DFT results

DFT-r2SCAN predicts that triclinic Ir$_{2}$Co$_{13}$ [P-1] has a D$_{calc}$ of 11.10 g cm⁻³, a ΔE vs. competing phases of 21 meV per atom, a cohesive energy of 5.03 eV per atom and a N(E$_{F}$) of 0.71 per eV per atom.
perturbation theory (r²SCAN) predicts that cubic Be$_{3}$ZnTe$_{4}$ [P-43m] has an ε$_{∞}$ (AMSET input) of 7.1.
r²SCAN+rVV10 predicts that SiAsSe [P-1] has a lattice thermal conductivity κ$_{a}$ at 300 K from r2SCAN BTE calculations of 5.11 W m⁻¹ K⁻¹, a BTE-calculated b-direction phonon thermal conductivity κ$_{ph}$ at 300 K in r2SCAN of 13.27 W m⁻¹ K⁻¹, a lattice thermal conductivity κ$_{L}$ in the c direction at 300 K from the phonon BTE with the r2SCAN functional of 3.27 W m⁻¹ K⁻¹, a thermal-conductivity-weighted median phonon mean free path at 300 K from r2SCAN BTE calculations of 40.8 nm, a mean κ$_{lat}$ at 300 K with no phonon–isotope scattering (r2SCAN phonon BTE) of 6.65 W m⁻¹ K⁻¹ and a τ$_{4ph}$⁻¹/τ$_{tot}$⁻¹ for heat-carrying modes (r2SCAN-BTE, T = 300 K) of 9.8 %.
DD-r²SCANH with spin-orbit coupling predicts that tetragonal CaZrAs$_{2}$O$_{8}$ [I-4m2] has a smallest vertical gap relative to the band gap E$_{g}$, both from DD-r2SCANH of 0.00 eV.
Boltzmann equation in r²SCAN+U gives orthorhombic CuP$_{3}$O$_{9}$ [P2$_{1}$2$_{1}$2$_{1}$] an off-diagonal share of the phonon thermal conductivity at 300 K in an r2SCAN+U BTE calculation of 10.07 % and a mean phonon Γ/ω at 300 K (r2SCAN+U BTE) of 1.38 %.
revTPSS predicts that WGe2 [Pnma] has a D$_{calc}$ of 11.78 g cm⁻³ and a N(E$_{F}$) of 0.13 per eV per atom. Experiment gives WGe2 (MoSi2 type, I4/mmm) a density of 12.1 g/cm³ (X-ray density, Ge-rich limit of homogeneity range, X-ray powder diffraction).
DFT-r2SCAN predicts that Sc2WC2 [C2/c] has a D$_{calc}$ of 7.07 g cm⁻³, a ΔE vs. competing phases of -37 meV per atom, a cohesive energy of 6.82 eV per atom and a N(E$_{F}$) of 0.39 per eV per atom.
r²SCAN+rVV10 predicts that monoclinic Sc$_{6}$GeTe$_{5}$ [C2/m] has a heat of formation of -1.31 eV per atom.
r²SCANh gives rhombohedral PaScSe$_{4}$ [R-3m] a calculated E$_{g}$ (direct) of 1.39 eV, a calculated energy gap including spin-orbit interaction of 1.13 eV, a D$_{calc}$ of 6.61 g cm⁻³ and a ΔE vs. competing phases of 184 meV per atom.
DFT-r2SCAN gives hexagonal ScBC [P6$_{3}$/mmc] a D$_{calc}$ of 4.18 g cm⁻³, a ΔE vs. competing phases of 48 meV per atom and a N(E$_{F}$) of 0.12 per eV per atom.
DFT-r2SCAN gives orthorhombic gadolinium scandate (remark: without LO-TO splitting) a highest phonon wavenumber at q = 0 (without LO–TO splitting) of 663 1/cm. Measurements on GdScO3 (Pnma) find a highest zone-centre phonon of 669 cm⁻¹ (single crystal, polarized Raman scattering at room temperature).
DFT-PBEsol gives a (100) slab of cubic HgTe (mercury telluride) [F-43m] an ionization potential of 4.89 eV. In experiments on HgTe (F-43m), the ionisation energy is 5.5 eV (photoelectric threshold).
DFT-r2SCAN gives orthorhombic ZrGeTe$_{3}$ [Pnma] a B$_{0}$ of 15 GPa.
Boltzmann equation in r²SCAN+rVV10 predicts that monoclinic TiNaKO$_{3}$ [C2/c] has a relative coherence contribution to the lattice thermal conductivity at 300 K (BTE, r2SCAN) of 9.00 %, a r2SCAN+rVV10 anisotropy ratio (max/min) of the lattice thermal conductivity at 300 K of 2.02, a lowest directional κ$_{L}$ at 300 K (r2SCAN+vdW) of 3.28 W m⁻¹ K⁻¹, a mean phonon Γ/ω (r2SCAN+vdW, 300 K) of 2.8 % and an isotropic average of the lattice thermal conductivity tensor at 300 K (Boltzmann transport, r2SCAN meta-GGA) of 4.42 W m⁻¹ K⁻¹.
r²SCAN+rVV10, with independent particles predicts that GaSn2Bi [I-42d] has a film extinction coefficient at 193 nm of 1.97 and a n (film, λ = 193 nm) of 0.69.
DFT-HSE06 gives rhombohedral Al$_{2}$Ca$_{4}$Si$_{2}$O$_{11}$ [R-3c] a calculated E$_{g}$ (direct) of 6.66 eV.
DFT-r2SCAN predicts that a tetragonal Al$_{5}$IrHf(101) slab [P4/mmm] has a surface energy γ of 1.64 J m⁻².
DFT-r2SCAN gives orthorhombic Pt$_{4}$Ho [Cmmm] a r2SCAN square-wire resistivity ρ (w = 8 nm, T = 300 K) of 33.8 μΩ cm.
DFT-r2SCAN gives a monoclinic Ag$_{4}$MgLi(101) slab [C2/m] a surface energy γ of 0.88 J m⁻².
DFT-HSE06 gives tetragonal ordered Mg$_{0.5}$Cd$_{0.5}$GeAs$_{2}$ [I-4] a calculated E$_{g}$ (direct) of 1.11 eV.
r²SCAN, harmonic predicts that monoclinic ordered Mg$_{0.2}$Zn$_{0.8}$O [C2/m] (element: O) has a 1D u$_{rms}$(O) at 298 K (r2SCAN) of 0.075 angstrom.
DFT-r2SCAN predicts that rhombohedral ordered HgSe$_{0.25}$S$_{0.75}$ [R3m] has a net magnetic moment μ of 0.00 μB/atom.
DFT-r2SCAN gives Mn3Co2RuAs3 [Amm2] a D$_{calc}$ of 8.18 g cm⁻³, a ΔE vs. competing phases of 46 meV per atom, a cohesive energy of 4.08 eV per atom and a N(E$_{F}$) of 0.48 per eV per atom.
DFT-r2SCAN gives monoclinic La$_{2}$Mo$_{3}$O$_{12}$ (lanthanum(III) molybdate) [C2/c] a heat of formation of -2.74 eV per atom. Experiment gives La2Mo3O12 (C2/c) a formation enthalpy of -4324 kJ/mol (monoclinic).